- vacancy-ordered double perovskite Cs2TeCl6 (space group Fm-3m), neutral Cl vacancy, 36-atom cell: DFT-r2SCAN theoretical max. energy gap near EF 1.024 eV, theoretical HOMO-LUMO gap 1.024 eV [experiment: undoped Cs2TeCl6 (Fm-3m): optical gap 3.15 eV (powder, 300 K, UV-vis absorption)]
- (010)-oriented monoclinic BaSnCuSe₃ surface (space group P2₁/m, #11), 8.3 Å film: DFT-HSE06 (remark: doubtful: this k-mesh is coarse for a metal) valence band maximum below the vacuum level 4.43 eV
- Li2ZnSi (space group P63/mmc), (0001) surface, 8.1 Å film: DFT (LDA) vacuum work function 2.13 eV
- PdAl5 (space group I4/mcm), neutral Pd vacancy, 48-atom cell: DFT-r2SCAN average outward displacement of the defect's nearest neighbors -0.071 Å, greatest distance moved by any host atom 0.105 Å
- trigonal VPt₂S₆ (space group P3̄m1, #164), point defect Cr_V, 1 in 4: r2SCAN+rVV10 substitution energy E_sub 0.51 eV
- tetragonal Y₂Pd₂Au (space group P4/mbm, #127): PET-OMAD-S (machine-learned potential) frequency of the lowest Γ-point optical mode (negative values denote imaginary frequencies) 48.54 1/cm
- trigonal In₄P₃As (space group P3m1, #156): DFT-PBEsol frequency of the lowest Γ-point optical mode (negative values denote imaginary frequencies) 37.73 1/cm
- (101)-oriented tetragonal RhGa₄ surface (space group P4̄2₁c, #114), 7.9 Å film: DFT (LDA) (remark: doubtful) N(E) within ~0.2 eV of EF 0.256 states/eV per atom
- α-protactinium, point defect Zr_Pa, 1 in 32: DFT-HSE06 (remark: doubtful: it includes the strain energy of another functional's geometry) substitution energy E_sub 0.31 eV
- monoclinic Sc₄GeBiTe₂ (space group P2/m, #10): PET-MAD-S 1.6 (machine-learned potential) polycrystalline shear modulus in the Voigt-Reuss-Hill approximation 39.08 GPa, Hill-averaged Young's modulus 96.39 GPa, Hill-averaged Poisson ratio 0.233, longitudinal sound speed in the polycrystalline material 4.348 km/s, polycrystalline shear wave velocity 2.565 km/s, ΘD (elastic) 289.2 K
- monoclinic PdGeS₂Se (space group C2/m, #12), point defect Br_S (2-fold site), 1 in 12: r2SCAN+rVV10 lattice parameter a 14.30 Å, unit cell dimension b 3.535 Å, unit-cell edge length c 9.447 Å, average nearest-neighbor distance at the 2-coordinate dopant site 2.525 Å, relative variation of the volume per atom 1.364 %
- tetragonal CaRu₄Sn₆ (space group I4̄2m, #121), point defect Ga_Sn (site 1 of 2), 1 in 18: DFT-PBEsol substitution energy E_sub 0.57 eV
- cubic CaMgGa₂ (space group Fm3̄m, #225), point defect Mn_Mg, 1 in 8: DFT-r2SCAN lattice parameter a 6.942 Å, average nearest-neighbor distance at the 8-coordinate dopant site 2.923 Å, relative variation of the volume per atom -1.139 %
- triclinic AuGaTe₂ (space group P1, #1), neutral point defect Au_Ga (next to 1 Au and 4 Te), 32-atom cell, from the pure elements: HSE06+D3(BJ) (remark: doubtful: it includes the strain energy of another functional's geometry) defect formation enthalpy ΔHf 1.82 eV
- tetragonal TiAg₂Al₉ (space group P4/mmm, #123): DFT-PBEsol N(E) within ~0.4 eV of EF 0.417 states/eV per atom
- hexagonal Ti₃Pd₂PtIn₃ (space group P6̄2m, #189): AM05 magnetic moment 0.07 μ_B/atom
- WPtAl (space group I-4m2), neutral Al vacancy (next to 4 Al, 4 Pt and 4 W), 24-atom cell, from the pure elements: DFT-PBEsol defect formation enthalpy ΔHf 2.66 eV
- monoclinic Sr₂Mn₂SnO₈ (space group C2/m, #12): HISS theoretical VBM–CBM gap 3.96 eV
- (001)-oriented tetragonal GeSi₄ surface (space group I4₁/amd, #141), 6.8 Å film, hydrogen-capped: MS1 electron affinity 3.35 eV
- rhombohedral Ga₄AlAsSb₄ (space group R3m, #160), point defect Ge_Ga (site 4 of 4), 25% Ge: rev-vdW-DF2 N(E) within ~0.4 eV of EF 0.221 states/eV per atom
- (010)-oriented orthorhombic Hf₂N₂Se surface (space group Immm, #71), 12.3 Å film: DFT-r2SCAN surface energy γ 1.05 J/m2
- rhombohedral YAuO₂ (space group R3̄m, #166): MACE-MPA-0 (machine-learned potential) V/N 17.1 A^3/atom
- Hf4RhPd (space group Cmmm), (010) surface, 10.5 Å film: DFT-HSE06 N(E) within ~0.2 eV of EF 0.917 states/eV per atom
- (100)-oriented tetragonal RbNaSe surface (space group P4/nmm, #129), 12.0 Å film: DFT (LDA) valence band maximum below the vacuum level 3.90 eV